First-principles data

Formula & Space group & Case & Method & Remark & Result & measured \\
\hline
CsCaH$_{3}$ (caesium calcium hydride) & R$\bar{3}$m, No. 166 & yttrium replacing calcium (Y$_{Ca}$), 1 in every 7, with -1% equibiaxial strain parallel to (111) in the ordered crystal's frame & AM05 & doubtful: it includes the strain energy of another functional's geometry & substitution energy E$_{sub}$ 0.86 eV & - \\
NaMnAs & P4/nmm, No. 129 & neutral sodium monovacancy (V$_{Na}$), 24 atoms per supercell, pure elements as reference & MACE-MPA-0 (machine-learned potential) & - & defect formation enthalpy ΔH$_{f}$ 0.79 eV & - \\
Cd$_{5}$SeTe$_{4}$ & R3m, No. 160 & - & HSE & - & calculated direct gap E$_{g}$,dir 1.151 eV & Cd5SeTe4 (alloy, F-43m): band gap = 1.43 eV (photoluminescence) \\
CuAgI$_{2}$ & P$\bar{4}$m2, No. 115 & - & GFN1-xTB (tight binding) & - & polycrystalline shear modulus in the Voigt-Reuss-Hill approximation 12.45 GPa; E$_{VRH}$ 34.33 GPa; highest Γ-point phonon frequency of the simulation cell 177.4 cm-1 & - \\
SiO$_{2}$ (silicon dioxide) & I4/mcm, No. 140 & boron replacing silicon (B$_{Si}$), 1 of 8 replaced & PBE+D3(BJ) & - & total spin moment m$_{s}$ of the cell 1 μ_B; highest spin moment of any atom 0.183 μ_B & - \\
NiAl$_{3}$ (nickel trialuminide) & Cmmm, No. 65 & cadmium replacing aluminum (Cd$_{Al}$) (next to 10 Al and 2 Ni), 1 of 24 replaced & MACE-MPA-0 (machine-learned potential) & - & substitution energy E$_{sub}$ 0.99 eV & - \\
Hg$_{2}$ZnTe$_{3}$ & Imm2, No. 44 & (010) facet, d$_{slab}$ = 6.9 Å & GGA-PBE & - & electron affinity χ 4.11 eV & - \\
CdZn$_{4}$Se$_{5}$ & I$\bar{4}$m2, No. 119 & (100) facet, d$_{slab}$ = 8.2 Å & GGA-PBE & - & electron affinity χ 4.05 eV & - \\
MgCu2O3 & Pmmn & (010) surface, 9.5 Å film & GGA-PBE & - & density of states within about 0.2 eV of the Fermi energy 0.421 states/eV per atom; highest spin moment of any atom 0.363 μ_B & - \\
NiRu$_{3}$ & Pm$\bar{3}$m, No. 221 & - & GGA-PBE & doubtful: it includes the strain energy of another functional's geometry & ΔH$_{f}$ 0.21 eV atom⁻¹ & - \\
Ta$_{8}$N$_{5}$ & P4/mmm, No. 123 & antimony replacing tantalum (Sb$_{Ta}$) (site 4 of 4), 12.5% Sb doping & GGA-PBEsol & - & lattice parameter c 8.944 Å; ⟨d⟩ from the doped site to its 4 NNs 2.238 Å; change in cell volume per atom 3.792 % & - \\
GeBi$_{2}$Te$_{4}$ & R3m, No. 160 & - & PBEsol0 & doubtful: the step to a band edge, which was taken from another method's bands, may not hold here & calculated direct gap E$_{g}$,dir 0.918 eV & GeBi2Te4 (R-3m): band gap = 0.2 eV \\